NbMoCu₆ in P6̄m2, hexagonal, at 8 GPa; r2SCAN; calculated band gap: 0.00 eV
Ta₂VSi₆ in C222, orthorhombic; PBE; maximum first-shell bond length around silicon: 2.857 angstrom
ordered Ga₀.₅Al₀.₅N in P3m1, trigonal, +1% biaxial strain in the (0001) plane; PBEsol; lattice parameter along the a axis: 3.179 angstrom; cell parameter along the c axis: 5.074 angstrom; density: 4.663 g/cm^3; average nearest-neighbor distance ⟨d_NN⟩: 1.917 angstrom; shortest Al–X distance (X in the first shell): 1.902 angstrom; maximum first-shell bond length around aluminum: 1.919 angstrom
RuNiAl₂ in P4/mmm, tetragonal, +3.6% uniaxial strain along [001], other dimensions held; PBE; Fermi-level density of states: 0.355 states/eV per atom; Fermi velocity averaged over the Fermi surface: 5.312 10⁵ m/s; uniaxial normal stress (compression negative): 9.593 GPa
GaAl3O6 in R3, +4.5% uniaxial strain along [0001]; PBE0@PBE; calculated band gap: 7.00 eV; vs experimental value: GaAl3O6 (alloy, R-3c): band gap 7.88 eV (film, XPS energy-loss onset)
TiTaAg2 in P4/mmm; PBE; density: 10.61 g/cm^3; average nearest-neighbor distance ⟨d_NN⟩: 2.855 angstrom; lattice parameter along the a axis: 2.855 angstrom; cell parameter along the c axis: 8.540 angstrom; average distance from the Ag site to its 12 nearest neighbors: 2.911 angstrom
ordered In₀.₇₅Ga₀.₂₅Sb in R3m, rhombohedral; PBEsol; formation energy: -0.07 eV/atom
Ge₄STeSe₂ in Pm, monoclinic, -0.5% biaxial strain in the (001) plane; PBE0@PBE; calculated band gap: 1.82 eV
FePtNi₆ in P4/mmm, tetragonal, +4.5% biaxial strain in the (001) plane, other dimensions held; EAM (force field); strain energy: 47.66 meV atom⁻¹; avg. in-plane stress (+ = tension): 13.02 GPa
AuGaAl in F-43m; PBE; average volume per atom: 19.0 A^3/atom
W₂MoReS₈ in P6̄m2, hexagonal, +1.5% shear strain between [1-100] and [0001]; PBE+D3(BJ); electronic density of states near the Fermi level (within about 0.4 eV): 0.256 states/eV per atom; spin polarisation near the Fermi level: 13.05 %; maximum spin magnetic moment on a single atom: 0.235 μB; strain energy: 0.274 meV atom⁻¹; shear stress: 0.341 GPa
Ga₄Al₄N₇Sb in Cm, monoclinic; PBEsol; average distance from the Sb site to its 4 nearest neighbors: 2.483 angstrom